Compound & Symmetry & Theory & Result & observed \\
\hline
YTaO4 & I41/amd, no. 141 & r2SCAN & average volume per atom 14.6 A^3/atom & YTaO4 (P2/c): volume 12.22 Å³/atom (diffraction) \\
CdVF4 & P21/c, no. 14 & r2SCAN+U & crystallographic density D_x 4.83 g/cm³; formation energy with respect to competing phases 32 meV atom⁻¹ & - \\
KLaSn2O6 & I-42m & r2SCAN+rVV10 & total magnetic moment per atom 0.00 μB/atom & - \\
Ba2CrF6 & P-1, no. 2 & r2SCAN+U & average volume per atom 15.4 A^3/atom & - \\
Na2FeO3 & P-1, no. 2 & PBEsol+DMFT at 600 K, paramagnetic & largest DMFT instantaneous local moment m_inst along the spin quantisation axis 3.98 μ_B; maximum persistent local moment μ_loc (one Cartesian component, paramagnetic DMFT) 3.9 μ_B; paramagnetic DFT+DMFT gap 0.9 eV & - \\
Mn2Co4BeZn & P4/mmm, no. 123 & r2SCAN & average volume per atom 10.9 A^3/atom & - \\
FeCl3·2H2O & C2/m, no. 12 & r2SCAN+rVV10 & crystallographic density D_x 2.50 g/cm³; formation energy with respect to competing phases -3 meV atom⁻¹; cohesive energy (E_coh) 3.50 eV atom⁻¹ & - \\
HfTiSi & I4/mmm, no. 139 & PBE & average volume per atom 17.2 A^3/atom & - \\